DFT results

HSE06 run on tetragonal NaMgP (P4/nmm, no. 129) finished: calculated Eg (direct) = 2.47 eV
r2SCAN run on cubic Zr4Os2N(211) (Fd-3m, no. 227) finished: γ_surf = 2.31 J m-2
r2SCAN run on β-HgS finished: rigidity modulus = 15 GPa, E = 40 GPa
RPBE against the same structure relaxed again run on hexagonal LaZnGa (P6_3/mmc, no. 194), compare: structure finished: E − E_ref (RPBE, ref: lower-energy structure in the trial report) = 20 meV atom⁻¹
r2SCAN run on orthorhombic MnAm2N3 (Immm, no. 71), neutral V_{N} center finished: total magnetic moment change ΔM upon vacancy formation = 0.91 Bohr magnetons
r²SCAN+rVV10 run on orthorhombic Sc2TiN(105) (Immm, no. 71) finished: workfunction = 3.00 eV
r2SCAN run on tetragonal Pr2InGe2 (P4/mbm, no. 127) finished: average volume per atom = 25.4 Å^3/atom; vs lab value: volume = 24.66 Å³/atom (diffraction)
G₀W₀@r²SCAN run on SeF6 (R-3), gap: G0W0 finished: minimum vertical gap from one-shot GW before the excitonic correction = 9.66 eV
r2SCAN run on monoclinic WSiO5 (Cc, no. 9) finished: mass per unit volume = 5.46 g/cm3, signed distance to the hull of all other phases (positive above) = 46 meV atom⁻¹, cohesive energy (E_coh) = 6.40 eV atom⁻¹
HSE06 run on monoclinic CuZnGaSe3 (Cm, no. 8), neutral V_{Se} center finished: total magnetic moment change ΔM upon vacancy formation = 0.00 Bohr magnetons
r²SCAN+U run on Ba3Mn2O8 (R-3m) finished: mass per unit volume = 5.33 g/cm3, signed distance to the hull of all other phases (positive above) = 1 meV atom⁻¹; vs lab value: density = 5.25 g/cm³
r2SCAN run on orthorhombic HfTiZnN (Cmcm, no. 63) finished: mass per unit volume = 9.32 g/cm3, signed distance to the hull of all other phases (positive above) = -14 meV atom⁻¹, cohesive energy (E_coh) = 5.53 eV atom⁻¹, electronic DOS g(EF) = 0.44 per eV per atom